First-principles data

[PBE] Br2 Lu1 [P63/mmc, #194]: largest atomic moment = 0.32 μB, magnetisation = 0.00 T, lead of parallel spins over the best other order = -1 meV per magnetic atom
[r2SCAN+U] ilmenite-type Mn2FeSbO6 [R-3, #148]: largest atomic moment = 4.11 μB, magnetisation = 0.00 T, lead of parallel spins over the best other order = -52 meV per magnetic atom [measured: saturation moment per atom 0.435 μB (ilmenite-type, Fe/Sb disordered, ceramic, 10 K, SQUID magnetometry)]